DFT results

rhombohedral NaDyS2 (sodium dysprosium sulfide) (space group R-3m), -1% (11-20) biaxial strain by PBEsol => volume 21.7 Å³ per atom
orthorhombic SnSiO4 (space group Cmmm), +1% (010) biaxial strain by PBEsol => volume 10.1 Å³ per atom
tetragonal VNiGa2 intermetallic (space group P4/mmm) by r2SCAN => volume 12.8 Å³ per atom
CaSiAs2 (space group I-42d) by r2SCAN => volume 24.2 Å³ per atom
tetragonal SnSi6C7 (space group I-4m2) by r2SCAN => volume 11.0 Å³ per atom
hexagonal VCuNi intermetallic (space group P-6m2) by vdW-DF => volume 12.6 Å³ per atom
γ-GaSe (space group R3m) by HSE06+D3 => volume 25.0 Å³ per atom [observed: GaSe (P63/mmc): volume = 24.13 Å³/atom (diffraction)]
orthorhombic Ga4AlP4Sb (space group Imm2) by PBEsol => volume 21.7 Å³ per atom